First-principles data

1. LuAgOTe (space group P4bm): r2SCAN+D4 cell volume per atom 19.6 Å3/atom
2. monoclinic As₇Cs₃ (space group P2₁/m): r2SCAN+rVV10 cell volume per atom 37.6 Å3/atom [measured: As7Cs3 (Pbca): volume = 36.98 Å³/atom (diffraction)]
3. tetragonal MnO₆P₂ (space group I4₁22): DFT-PBE cell volume per atom 30.2 Å3/atom [measured: MnO6P2 (C2/c): volume = 12.59 Å³/atom (diffraction)]
4. AgTcCl6 (space group Pc): r2SCAN+rVV10 cell volume per atom 23.0 Å3/atom
5. orthorhombic Bi₂Ni (space group Pmma): r2SCAN+rVV10 cell volume per atom 23.8 Å3/atom
6. rhombohedral Mg₅O₁₂Te₃ (space group R3): r2SCAN+rVV10 cell volume per atom 12.5 Å3/atom
7. triclinic I₄KNi (space group P-1): DFT-PBE cell volume per atom 37.6 Å3/atom
8. hexagonal AcFTe (space group P-6m2): r2SCAN+rVV10 cell volume per atom 26.3 Å3/atom
9. cubic FeO₆ReSr₂: r2SCAN+U cell volume per atom 12.3 Å3/atom
10. rhombohedral CSi (space group R-3m): DFT-PBE cell volume per atom 10.8 Å3/atom [measured: CSi (R3m): volume = 10.33 Å³/atom (diffraction)]
11. matlockite-type BrFSr: DFT-r2SCAN cell volume per atom 21.9 Å3/atom
12. hexagonal Ge₂Y (space group P6/mmm): DFT-r2SCAN cell volume per atom 21.6 Å3/atom
13. orthorhombic Al₃As₃Ca₂S₂ (space group Pmn2₁): DFT-r2SCAN cell volume per atom 23.3 Å3/atom
14. Ca2Ru4ZnGe3 (space group I4/mmm): DFT-r2SCAN cell volume per atom 17.9 Å3/atom
15. ilmenite-type MgO₃Sn (space group R-3): DFT-r2SCAN cell volume per atom 11.3 Å3/atom
16. hexagonal LiTe (space group P6₃/mmc): DFT-r2SCAN cell volume per atom 25.9 Å3/atom
17. orthorhombic AlCoGe (space group Pnma): DFT-r2SCAN cell volume per atom 14.1 Å3/atom
18. tetragonal LaLi₈Si₄ (space group I4/mmm): DFT-PBE cell volume per atom 16.4 Å3/atom
19. tetragonal Cl₄MgTl₂ (space group I-42m): r2SCAN+rVV10 cell volume per atom 28.4 Å3/atom
20. orthorhombic Cs₂Ni₃Sb₄ (space group Cmcm): DFT-r2SCAN cell volume per atom 30.4 Å3/atom
21. vacancy-ordered double perovskite Br₆Rb₂Te: r2SCAN+rVV10 cell volume per atom 34.0 Å3/atom
22. tetragonal Co₂O₆Te (space group P4₂/mnm): r2SCAN+U+rVV10 cell volume per atom 9.5 Å3/atom
23. tetragonal Au₂BiInLa₂ (space group I-42d): DFT-PBE cell volume per atom 29.5 Å3/atom
24. CsAgHgS2 (space group I-4m2): DFT-r2SCAN cell volume per atom 26.9 Å3/atom